DFT results

Cu2Bi2O2SSe (space group P4mm), uniaxial [001] strain of -2.4%
functional: HSE06+D3(BJ)
calculated Eg (direct): 1.607 eV
E_strain: 2.371 meV per atom
stress along the uniaxial loading direction (positive for tension): -1.969 GPa
lab value: unstrained BiCuOS0.5Se0.5 (alloy, P4/nmm): band gap = 0.89 eV (infrared diffuse reflectance)

BeSe (space group P4_2/mnm)
functional: HSE06
calculated Eg (direct): 4.279 eV
lab value: BeSe (zincblende, F-43m): smallest direct gap = 5.5 eV (direct gap at zone centre)

HgGaBr4 (space group P-1), 4.5 GPa
functional: HSE06+D3(BJ)
calculated Eg (direct): 3.367 eV

GeC (space group P42/mnm)
functional: rSCAN
calculated Eg (direct): 2.656 eV

InGaY2N4 (space group R3m)
functional: r2SCAN
calculated Eg (direct): 1.119 eV

LaLuCu2O2Te2 (space group P4mm)
functional: r2SCAN
calculated Eg (direct): 1.586 eV

Sc2TaAsO8 (space group Cmmm)
functional: HSE06
calculated Eg (direct): 3.030 eV
orientationally averaged effective hole mass (harmonic average): 2.044 m0
G_Hill: 110.6 GPa
VRH-averaged elastic modulus E: 282.0 GPa
ν (Hill average): 0.276
longitudinal wave velocity of the polycrystalline aggregate: 7.783 km s⁻¹

RbAuO2 (space group Cmcm)
functional: revTPSS
calculated Eg (direct): 2.125 eV

Ba2AgCuSb2 (space group P-6m2)
functional: HSE06
calculated Eg (direct): 0.938 eV
orientationally averaged effective hole mass (harmonic average): 0.117 m0
G_Hill: 29.69 GPa
VRH-averaged elastic modulus E: 72.47 GPa
elastic constant C11: 98.91 GPa
elastic constant C12: 28.81 GPa

MgHg3SSe2Te (space group Cm), +2.4% biaxial strain in the (100) plane, other dimensions held
functional: HSE06
calculated Eg (direct): 0.639 eV
E_strain: 11.22 meV per atom
average in-plane stress (σxx + σyy)/2 (tensile > 0): 2.470 GPa

Sr4HfPbO8 (space group P2/m), +2.25% shear strain between [001] and [010]
functional: HSE06
calculated Eg (direct): 3.526 eV
E_strain: 1.574 meV per atom
shear stress: 1.478 GPa

open-framework Si (Si24) (space group Cmcm), +1.12% shear strain between [010] and [001]
functional: WC
calculated Eg (direct): 0.509 eV
lab value: unstrained Si (Cmcm): smallest direct gap = 1.51 eV (single crystal, optical absorption)

KNa2TlBrCl3 (space group Pm), under biaxial strain of -3% in the (001) plane
functional: CAM-B3LYP
calculated Eg (direct): 7.350 eV
E_strain: 5.266 meV per atom
average in-plane stress (σxx + σyy)/2 (tensile > 0): -1.016 GPa

hexagonal Ga2S3 (space group P61), +1% biaxial strain in the (11-20) plane
functional: LDA
calculated Eg (direct): 1.598 eV
lab value: unstrained Ga2S3 (Cc): band gap = 3.4 eV

Pb5Se4Te (space group R-3m), 6 GPa
functional: HISS
calculated Eg (direct): 0.584 eV

Rb2OsO2F4 (space group C2/m), [010], [100] shear strain component = +1.5%
functional: HISS
calculated Eg (direct): 4.196 eV

CaCu2O4 (space group I4_1/a), at the lattice parameters of SrCu2O4
functional: HSE06
calculated Eg (direct): 2.074 eV

CN (space group Pnnm), under uniaxial strain of +1% in the [010] direction, other dimensions fixed
functional: B3LYP
calculated Eg (direct): 6.489 eV
E_strain: 1.039 meV per atom
stress along the uniaxial loading direction (positive for tension): 5.319 GPa

GaAsSSe3 (space group P1)
functional: PBE0
calculated Eg (direct): 3.138 eV

InAl2N3 (space group P-3m1)
functional: HSE06
calculated Eg (direct): 4.234 eV

Be2HgZnTe4 (space group P3m1)
functional: MGGAC
calculated Eg (direct): 1.903 eV

chalcopyrite CuAlTe2
functional: r²SCAN0
calculated Eg (direct): 3.186 eV
lab value: band gap = 2.06 eV (approximate)

Cs2Au2ZrS3Se (space group P1)
functional: HSE06
calculated Eg (direct): 2.514 eV

Ag2Se (space group Cmcm)
functional: LDA
calculated Eg (direct): 0.459 eV
lab value: Ag2Se (P212121): band gap = 0.2 eV (polycrystal)